DFT results

1. MgPb2Se5Sn2 (Imm2, no. 44): r2SCAN meta-GGA calculated energy band gap 0.28 eV
2. AgAlCd2S4 (I-42m, no. 121): r2SCAN+D4 calculated energy band gap 1.84 eV
3. Al4AsGa2N5 (Cm, no. 8): HSE06 hybrid DFT calculated energy band gap 0.00 eV
4. Ag2CaGeS4 (I222, no. 23), +1.5% uniaxial deformation along [100], cell otherwise fixed: r2SCAN meta-GGA calculated energy band gap 0.64 eV
5. HfTiIr2Ag2Ga2 (P-4m2): r2SCAN meta-GGA calculated energy band gap 0.00 eV
6. Na2SiN2 (C2/m): HISS+SOC calculated energy band gap 1.65 eV
7. rock-salt MgSe (Fm-3m), at 3 GPa: PBE0 calculated energy band gap 3.45 eV [lab value: MgSe (zincblende, F-43m) at ambient pressure: band gap = 4.0 eV]
8. wurtzite aluminum nitride, -2.25% biaxial strain parallel to (11-20), zero out-of-plane strain: HSE06 hybrid DFT calculated energy band gap 5.98 eV [lab value: unstrained AlN (2H, P63mc): band gap = 6.2 eV (300 K)]
9. Li2HgSiSe4 (I-4): HSE06 hybrid DFT calculated energy band gap 2.93 eV
10. CuInSe3Sr (P21/m, no. 11): r2SCAN meta-GGA calculated energy band gap 0.51 eV
11. HfPtSe6Ti (P3m1, no. 156): HSE06+D3(BJ) calculated energy band gap 0.00 eV
12. NbSe4Y (C2/c, no. 15), (010) in-plane biaxial strain of -2%: TASK calculated energy band gap 0.21 eV
13. AgCuZn2 (Fm-3m, no. 225), at the lattice parameters of PdAgZn2: WC calculated energy band gap 0.00 eV
14. La2PRu (Amm2, no. 38): LDA (VWN) calculated energy band gap 0.00 eV
15. Au2ScZn (P4/mmm, no. 123): r2SCAN meta-GGA calculated energy band gap 0.00 eV
16. Si4Ta2TiV (Pmm2, no. 25): HISS (remark: doubtful: it relaxed to a cell whose proportions differ from the given one's by over 8%) calculated energy band gap 0.00 eV
17. Ga4TeS3 (P3m1): HSE06+D3(BJ) calculated energy band gap 0.93 eV
18. Al2Mo3Nb3 (R32, no. 155), at the lattice parameters of W3Mo3Al2: r2SCAN meta-GGA calculated energy band gap 0.00 eV
19. Al2Se4Te (I4/m, no. 87), at a pressure of 1 GPa: DFT (PBEsol) calculated energy band gap 1.39 eV
20. HfN3TiW (P-3m1, no. 164), at the lattice parameters of HfZrTiN3: r2SCAN+D3(BJ) calculated energy band gap 0.00 eV
21. Cl2FrI (R-3m, no. 166): DD-RSH-CAM calculated energy band gap 4.81 eV
22. RuCoNiAl3 (P4mm), +2% biaxial strain in the (110) plane, other dimensions held: rMS-RPBEl calculated energy band gap 0.00 eV
23. ε-indium monoselenide, +1.5% uniaxial deformation along [11-20], cell otherwise fixed: RS-DDH calculated energy band gap 1.09 eV [lab value: unstrained InSe (P-6m2): band gap = 1.31 eV (4 K, near-band-edge photoluminescence peak)]
24. Ga3InN4 (R3m): revPBE0 calculated energy band gap 2.43 eV [lab value: Ga3InN4 (alloy, P63mc): band gap = 2.55 eV (film, 105 nm, 295 K, optical transmission)]
25. BaKO6V2 (Fm-3m, no. 225): PBEsol+SOC calculated energy band gap 0.00 eV
26. LiBSe2 (I-42d): HSE06 hybrid DFT calculated energy band gap 2.81 eV
27. Heusler GaNbNi2 (Fm-3m, no. 225): r2SCAN+SOC calculated energy band gap 0.00 eV [lab value: band gap = 0 eV (Heusler, a metal, no gap)]
28. ordered Ba0.8Ca0.2Se (R-3m, no. 166), at the lattice parameters of Ba4CaTe5: r2SCAN meta-GGA calculated energy band gap 2.55 eV
29. MgNY3 (Pm-3m, no. 221), (001) in-plane biaxial strain of +3%: SCAN calculated energy band gap 0.00 eV
30. Al4N2PAs (I-4): SCAN+rVV10 calculated energy band gap 1.53 eV
31. ordered Sn0.25Si0.25Ge0.5 (P3m1, no. 156), at a pressure of 4.5 GPa: r2SCAN+SOC calculated energy band gap 0.00 eV
32. BeMg3Te4 (Cm, no. 8): DD-r2SCANH+SOC calculated energy band gap 3.50 eV